Ga1 N1, P = 3 GPa by DFT (PBE) (remark: without LO-TO splitting) -> highest zone-center phonon frequency 668 cm⁻¹ [experiment: Ga1 N1 (P63mc) at ambient pressure: highest zone-centre phonon = 692 cm⁻¹ (300 K, inelastic x-ray scattering)]
cubic Hf2 O6 Pb1 Sr1 in Fm-3m by r2SCAN meta-GGA -> volume 13.9 Å³ per atom
cubic Bi1 Cu1 Li1 Rh1 in F-43m by DFT (PBE) -> volume 16.6 Å³ per atom
WC-type MoP by DFT (PBE) -> density of states within about 0.2 eV of the Fermi level 0.409 states/eV per atom, mean Fermi velocity 5.987 10⁵ m/s
MgZnH2F2 in Cmmm by DFT (PBEsol) -> lattice constant a 6.394 Å, lattice constant b 6.895 Å, lattice constant c 2.843 Å, density 3.437 g/cm³, mean distance to the nearest neighbour 1.896 Å
tetragonal F4 Fe1 Li2 in P4122 by PBE+U -> volume 11.1 Å³ per atom
2H-GaSb, -0.5% uniaxial deformation along [11-20] by PW91 -> energy relative to the unstrained cell 0.165 meV/atom, uniaxial stress, positive in tension -0.362 GPa
tetragonal Lu1 O4 Ta1 in P-4m2 by LAK -> volume 11.4 Å³ per atom [experiment: Lu1 O4 Ta1 (P2/c): volume = 11.92 Å³/atom (diffraction)]
β-WP2, under uniaxial strain of +2.4% in the [100] direction, other dimensions fixed by PW91 -> density of states within about 0.2 eV of the Fermi level 0.188 states/eV per atom
orthorhombic As2 Ga4 P1 Sb1 in Amm2, +2% uniaxial deformation along [010] by DFT (PBE) -> lattice constant a 4.105 Å, lattice constant b 8.393 Å, lattice constant c 11.52 Å, density 4.865 g/cm³, mean distance to the nearest neighbour 2.477 Å, shortest distance from Sb to its first shell of neighbours 2.593 Å
tetragonal Al1 Co1 La2 O6 in P4/mmm by HSE06 hybrid DFT -> largest spin moment on one atom 0.005 μB
tetragonal Ag1 Cu1 In2 Se4 in I-4 by DFT (PBEsol) -> volume 25.7 Å³ per atom
trigonal Cd1 S2 Zn1 in P3m1 by DFT (PBEsol) -> lowest optical phonon at the zone centre (negative if imaginary) 52.03 cm⁻¹
zinc-blende SiC by SCAN -> mean electron effective mass 0.29 electron masses [experiment: electron mass = 0.31 m_e (zincblende)]
La2Zr2O7 in Fd-3m by DFT (PBEsol) -> mean electron effective mass 0.97 electron masses
hcp Pd in P63/mmc by MS2 -> density of states within about 0.2 eV of the Fermi level 1.986 states/eV per atom, mean Fermi velocity 2.939 10⁵ m/s
monoclinic Ge3 Si3 Sn2 in Cm, under uniaxial strain of +1% in the [100] direction, other dimensions fixed by DFT (PBE) -> mean distance to the nearest neighbour 2.491 Å, shortest distance from Ge to its first shell of neighbours 2.399 Å, longest distance from Ge to its first shell of neighbours 2.682 Å
LiLaV2O7 in I-4m2 by PET-OMat-S (machine-learned potential) -> lowest optical phonon at the zone centre (negative if imaginary) -228.1 cm⁻¹
monoclinic Ge1 Ni2 Pt2 Si3 in Pm by DFT (PBE) -> lattice constant a 5.449 Å, lattice constant b 3.508 Å, lattice constant c 5.935 Å, density 9.727 g/cm³, mean distance to the nearest neighbour 2.350 Å, β of the conventional cell 90.37 °
cubic H1 Li1 in Fm-3m, +1.5% uniaxial deformation along [110] by DFT (PBE) -> energy relative to the unstrained cell 0.353 meV/atom, uniaxial stress, positive in tension 1.360 GPa
GeSiO4 in P-6m2 by r2SCAN meta-GGA -> mean electron effective mass 0.54 electron masses
trigonal B1 In1 P2 in P3m1 by DFT-LDA -> lowest optical phonon at the zone centre (negative if imaginary) 76.89 cm⁻¹
rhombohedral I6 Ti1 Zn1 in R-3 by DFT-LDA -> volume 31.3 Å³ per atom
hexagonal MnCoGe, +1.6% (0001) biaxial strain by DFT (PBE) -> net magnetic moment 1.05 μB per atom [experiment: unstrained MnCoGe (P63/mmc): net moment = 0.927 μB/atom]
orthorhombic Hf1 N3 Nb1 Ta1 in Imm2, P = 8 GPa by DFT (PBEsol) -> density of states within about 0.2 eV of the Fermi level 0.329 states/eV per atom
monoclinic Ge2 Si1 Sn1 in C2/m, +2% biaxial strain parallel to (001), zero out-of-plane strain by DFT (PBE) -> mean distance to the nearest neighbour 2.516 Å, shortest distance from Ge to its first shell of neighbours 2.439 Å, longest distance from Ge to its first shell of neighbours 2.712 Å
WZ AlAs by HSE06 hybrid DFT -> calculated band gap 2.44 eV [experiment: AlAs (zincblende, F-43m): band gap = 2.15 eV (300 K, indirect, excitonic gap, photoluminescence)]
trigonal B1 In1 N2 in P3m1 by DFT-LDA (remark: doubtful: it includes the strain energy of another functional's geometry) -> formation energy -0.09 eV per atom
Ti3Al5 in Pmmm, +1% uniaxial strain along [100] by DFT (PBEsol) -> longest distance from Al to its first shell of neighbours 2.916 Å, mean transverse strain -0.275 %
trigonal N2 Ru1 Zr1 in P3m1, P = 10 GPa by DFT (PBEsol) -> volume 10.8 Å³ per atom
Ge3N4 in P31c by BLYP -> calculated band gap 2.02 eV
Co in Fm-3m, +0.5% uniaxial strain along [111] by SevenNet-l3i5 (machine-learned potential) -> volume 11.0 Å³ per atom [experiment: unstrained Co (Fm-3m): volume = 11.13 Å³/atom (291 K, diffraction)]